First-principles data

half-Heusler SnPtHf by PET-OMat-S (machine-learned potential) -> atomic volume 22 Å³ per atom [measured: volume = 20.94 Å³/atom (diffraction)]
D022 Ni3V [I4/mmm, No. 139] by LDA -> atomic volume 10 Å³ per atom [measured: volume = 11.14 Å³/atom (diffraction)]
GeHf5N8 [Pm, No. 6] by PBE -> atomic volume 15 Å³ per atom
WNiSi [Amm2] by PET-OMAD-S (machine-learned potential) -> atomic volume 12 Å³ per atom
Zr5Ge3 [P6_3/mcm, No. 193] by SevenNet-0 (machine-learned potential) -> atomic volume 20 Å³ per atom
Chevrel-phase Mo6LiSe8 by PBEsol -> atomic volume 20 Å³ per atom
NiV6K6O14 [R-3, No. 148] by PBE+U -> atomic volume 13 Å³ per atom
4H-silicon carbide [P6_3mc, No. 186] by r²SCAN -> atomic volume 10 Å³ per atom [measured: SiC (R3m): volume = 10.33 Å³/atom (diffraction)]